Computed values

hexagonal SnIn2NiO6 (P-6m2) (+3.6% (0001) biaxial strain, out-of-plane dimension fixed) was studied in DFT-PBEsol, where its calculated bandgap energy equals 0.00 eV.

Within GFN1-xTB (tight binding), rhombohedral SiC (R3m) (under an applied pressure of 9 GPa) is found to have a calculated bandgap energy of 0.00 eV. When SiC (hexagonal, P63mc) at ambient pressure is measured, the band gap is 3.0 eV (293 K).

Within DFT-PBE, hexagonal Ru6ZrSrSi4 (P6/mmm) (under an applied pressure of 4 GPa) is found to have a calculated bandgap energy of 0.00 eV.

Within DFT-PBEsol, monoclinic MoHfSe5 (Pm) (under an applied pressure of 2.5 GPa) is found to have an average DOS within approximately ±0.4 eV of the Fermi level of 0.424 states/eV per atom.

CdMg3O4 (P-4m2) was studied in DFT-PBE, where its mass density equals 3.893 g/cm3, its mean nearest-neighbor separation equals 2.025 angstrom, its a equals 3.344 angstrom, its lattice parameter c equals 9.512 angstrom and its average of the 4 shortest interatomic distances from the Mg site equals 2.001 angstrom.

rhombohedral SnGe (R-3m) ((11-20) plane strained biaxially by -4.5%) was studied in PET-OMat-S (machine-learned potential), where its cell volume per atom equals 28.8 Å³ per atom.

orthorhombic GaSc3N4 (Cmmm) was studied in DFT-PBE, where its formation energy equals -1.41 eV atom⁻¹.

Co2NF (P-4m2) was studied in DFT-PBEsol, where its Fermi velocity averaged over the Fermi surface equals 1.899 10⁵ m/s, its G_Hill equals 24.92 GPa, its Hill Young's modulus E_H equals 71.13 GPa, its elastic stiffness constant C11 equals 251.2 GPa, its elastic stiffness constant C12 equals 61.43 GPa and its elastic stiffness constant C13 equals 145.3 GPa.

Within DFT-PBEsol, antiperovskite Sc3InN (Pm-3m) (-1.5% biaxial strain in the (001) plane) is found to have an average DOS within approximately ±0.2 eV of the Fermi level of 0.449 states/eV per atom, a strain-induced change in total energy of 6.678 meV atom⁻¹ and an average in-plane stress (tensile positive) of -4.253 GPa.

Within DFT-PBE, KNaLi2Se2 (P4mm) (-2% biaxial strain in the (001) plane) is found to have a cell volume per atom of 22.7 Å³ per atom.

Within PET-OMAD-S (machine-learned potential), orthorhombic Pd3P (Pnma) (uniaxial strain ε = -0.8% along [010]) is found to have a cell volume per atom of 14.2 Å³ per atom. Experimentally, unstrained Pd3P (Pnma) has a volume of 14.35 Å³/atom (diffraction).

Within DFT-PBEsol, Ba4Ti3O10 (Cmce) (-2.4% uniaxial strain along [010]) is found to have a calculated bandgap energy of 1.76 eV.

TiZr5N6 (P-6m2) was studied in SCAN, where its average DOS within approximately ±0.4 eV of the Fermi level equals 0.283 states/eV per atom.

rhombohedral GaInMg3O6 (R3m) was studied in DFT-r2SCAN (remark: doubtful: it includes the strain energy of another functional's geometry), where its formation energy equals -2.53 eV atom⁻¹.

Within PBE+SOC, a two-dimensional (2D) nanosheet of TiSTe (in-plane strain: +1%, biaxial) is found to have a strain-induced change in total energy of 1.375 meV atom⁻¹ and a mean in-plane stress (σ_xx + σ_yy)/2 (negative in compression) of 0.688 N/m.

rhombohedral MgTeO (R3) was studied in DFT-PBE, where its a equals 8.374 angstrom, its lattice parameter c equals 10.43 angstrom, its mass density equals 5.282 g/cm3 and its mean nearest-neighbor separation equals 2.129 angstrom.

Within DFT-PBE, TiMoN2 (P-3m1) (+0.5% biaxial strain in the (0001) plane) is found to have a Fermi velocity averaged over the Fermi surface of 3.302 10⁵ m/s, a strain-induced change in total energy of 0.953 meV atom⁻¹ and an average in-plane stress (tensile positive) of 3.036 GPa.

tetragonal NbSnGe2 (P-4m2) was studied in MACE-MPA-0 (machine-learned potential), where its bulk modulus B_0 equals 58 GPa.

Within PBE+D3(BJ), trigonal Zr4S2Se3Te3 (P3m1) is found to have a bulk modulus B_0 of 38 GPa.

Within DFT-PBEsol, monoclinic AgLiF4 (P21/c) (uniaxial strain ε = +1.5% along [100]) is found to have a strain-induced change in total energy of 0.489 meV atom⁻¹ and a stress along the uniaxial loading direction (positive for tension) of 0.807 GPa.

rhombohedral LiSbTe2 (R-3m) was studied in PET-MAD-S 1.6 (machine-learned potential), where its elastic stiffness constant C44 equals 20.08 GPa, its ν (Hill average) equals 0.229, its longitudinal sound speed in the polycrystalline material equals 3.177 km/s, its polycrystalline shear wave velocity equals 1.884 km/s and its Debye temperature Θ_D from the average sound velocity equals 203.9 K.

Within SevenNet-l3i5 (machine-learned potential), monoclinic RuPtGeSi (Pm) is found to have a G_Hill of 41.88 GPa and a Hill Young's modulus E_H of 116.0 GPa.

Within PBE+U, tetragonal CoMgRb2F6 (P4/mmm) is found to have an a of 4.118 angstrom and a lattice parameter c of 8.419 angstrom.

Within DFT-PBE, hcp Ti is found to have a bulk modulus B_0 of 113 GPa. As measured, it has a bulk modulus of 110 GPa (commercial purity).

tetragonal CaCs2F4 (I4/mmm) was studied in DFT (LDA), where its cell volume per atom equals 19.5 Å³ per atom.

Within DFT-PBEsol, Ge3Hf3N8 (P-6) is found to have a cell volume per atom of 14.5 Å³ per atom.

Within DFT-PBEsol, monoclinic AlGaN2 (Cm) ((100) plane strained biaxially by +2%) is found to have an a of 11.42 angstrom, a length of lattice vector b of 3.210 angstrom, a lattice parameter c of 7.606 angstrom, a mass density of 4.628 g/cm3, a mean nearest-neighbor separation of 1.919 angstrom and a min. N–1NN distance of 1.894 angstrom.

Within MACE-MPA-0 (machine-learned potential), Ba3SrTe4 (Pm-3m) (-2% uniaxial strain along [110]) is found to have a strain-induced change in total energy of 2.181 meV atom⁻¹ and a stress along the uniaxial loading direction (positive for tension) of -0.811 GPa.

Within DFT-PBE, Ti2PbC (P63/mmc) (+1.5% biaxial strain in the (0001) plane) is found to have a calculated bandgap energy of 0.00 eV.

monoclinic SnCuAu2 (C2/m) (under an applied pressure of 0.5 GPa) was studied in DFT-PBEsol, where its mass density equals 13.71 g/cm3 and its mean nearest-neighbor separation equals 2.759 angstrom.

cubic HfSiO4 (F-43m) was studied in DFT-r2SCAN, where its cell volume per atom equals 22.8 Å³ per atom. Measurements on HfSiO4 (I41/amd) find a volume of 10.73 Å³/atom (diffraction).

β-Ge3N4 (P63/m) ((0001) plane strained biaxially by +1%) was studied in DFT-PBE (remark: doubtful), where its strain-induced change in total energy equals 2.738 meV atom⁻¹.